First-principles data

rhombohedral LiCu2 (R-3m)
functional: optB86b-vdW
E_form: 0.0 eV per atom

LiIn2 (F-43m)
functional: r2SCAN
E_form: -0.2 eV per atom

orthorhombic AcIr (Pnma)
functional: r2SCAN
E_form: -0.6 eV per atom

cubic Nb4ReOs3 (Im-3m)
functional: PBE0
E_form: -0.3 eV per atom

cubic La4Pb3 (I-43d)
functional: r2SCAN
E_form: -0.8 eV per atom
lab value: formation enthalpy = -489.1 kJ/mol (300 K, direct isoperibol calorimetry)

triclinic CuMoF6 (P-1)
functional: r2SCAN+U
E_form: -2.4 eV per atom

tetragonal K5Sb2I (I4/mcm)
functional: r2SCAN
E_form: -0.8 eV per atom

orthorhombic CsThTe4 (Cmcm)
functional: r2SCAN+rVV10
E_form: -1.1 eV per atom

hexagonal Ti2TaC3 (P63/mmc)
functional: r2SCAN
E_form: -0.9 eV per atom

orthorhombic InHS2 (Pmn21)
functional: r2SCAN
E_form: -0.5 eV per atom

Na2BeTiO4 (I-4)
functional: r2SCAN
E_form: -2.7 eV per atom

trigonal AgTeSe (P-3m1)
functional: r2SCAN+rVV10
E_form: 0.0 eV per atom